When Cu₃Mn₂F₁₂·12H₂O (P-1) is calculated with r2SCAN+U, the average volume per atom is 9 A^3/atom. Experiment gives it a volume of 8.80 Å³/atom (diffraction).
We ran r2SCAN+rVV10 shifted to the HSE06 gap on Pb₃Se₂At₂ (C2/m) and found that its calculated E_onset − Eg is 0.18 eV, its photon energy at which the direct absorption coefficient reaches 10 μm⁻¹ is 2.41 eV, its direct optical absorption coefficient α at λ = 589 nm is 3.2 per μm and its ideal PCE at 0.5 μm absorber thickness (direct transitions only) is 25.8 %.
We ran r2SCAN on Sc₉ZrIn₂ (P4/mmm) and found that its mean Sc Bader volume is 17.4 Å3, its mean Zr Bader volume is 43.6 Å3 and its mean In Bader volume is 40.6 Å3.
When CaFe2O4-type BaHo₂O₄ is calculated with r2SCAN, the effective mass of electrons along the crystallographic b axis is 0.37 m_e, the me*[001] is 0.88 m_e and the conduction-band effective mass along a is 1.1 m_e.
We ran r2SCAN on Sr₂Pd₃CuZn₄ (P-4m2) and found that its mean Sr Bader volume is 18.7 Å3, its mean Pd Bader volume is 24.3 Å3, its mean Cu Bader volume is 18.0 Å3 and its mean Zn Bader volume is 16.7 Å3.
When Zn₂NiSeO₆ (C2/c) is calculated with r2SCAN+U, the hole effective mass along [010] is 2.0 m_e, the effective hole mass 6° away from the [10−1] direction is 2.3 m_e and the effective hole mass 27° away from the [101] direction is 8.1 m_e.
We ran r2SCAN on Pb₂BiVO₆ (Pnma) and found that its formation energy per atom is -1.8 eV atom⁻¹.
When Y5Te5Se2 (C2/m) is calculated with r2SCAN+rVV10, the first-neighbor distance r(Y–Se) is 2.81 Å and the first-neighbor distance r(Y–Te) is 3.00 Å.
We ran r2SCAN on Lu3CdN (Pm-3m) and found that its n(Lu 5d) per atom summed over filled states is 2.1, its occupied Lu 5d band center relative to the Fermi level is -1.94 eV, its n(Lu 4f) per atom summed over filled states is 14, its occupied Lu 4f band center relative to the Fermi level is -4.86 eV, its n(Cd 4d) per atom summed over filled states is 9.9 and its occupied Cd 4d band center relative to the Fermi level is -8.26 eV.
When Cs₂CrCl₅·4H₂O (C2/c) is calculated with r2SCAN+U, the elastic modulus c46 is 1.4 GPa.
We ran HSE06 on CuHg₂AlS₄ (I-4) and found that its calculated direct gap Eg^dir is 1.34 eV, its calculated band-gap energy (incl. SOC) is 1.32 eV and its calculated smallest direct gap including spin–orbit coupling (SOC) is 1.32 eV.
When PtGe₂Te₂Se₂ (C2/m) is calculated with r2SCAN shifted to the HSE06 gap with spin–orbit coupling, the index of refraction for 589 nm light polarized perpendicular to the bc-plane is 4.51, the c-axis refractive index at 589 nm is 3.90 and the index of refraction along b at a wavelength of 589 nm is 4.89.
When SmAu₂Si₂ (I4/mmm) is calculated with r2SCAN, the formation energy per atom is -0.6 eV atom⁻¹.
When CaLa₆In₅ (Immm) is calculated with r2SCAN, the bulk modulus B0 is 45 GPa.
We ran r2SCAN+U+rVV10 shifted to the HSE06 gap on NaLiCoBr₄ (I-4) and found that its refractive index n (λ → ∞) is 1.72, its high-frequency dielectric constant ε∞ is 2.95, its 589 nm refractive index is 1.75, its Δn(λ → ∞) is 0.054, its Δn at 589 nm is 0.060 and its Abbe number Vd is 31.
When Sr2MgS3 (P-3m1) is calculated with r2SCAN shifted to the HSE06 gap, the photon energy at which the direct absorption coefficient reaches 1 μm⁻¹ is 4.08 eV, the calculated E_onset − Eg is 0.61 eV, the photon energy at which the direct absorption coefficient reaches 10 μm⁻¹ is 4.23 eV, the direct optical absorption coefficient α at λ = 589 nm is 0.00 per μm and the ideal PCE at 0.5 μm absorber thickness (direct transitions only) is 0.0 %.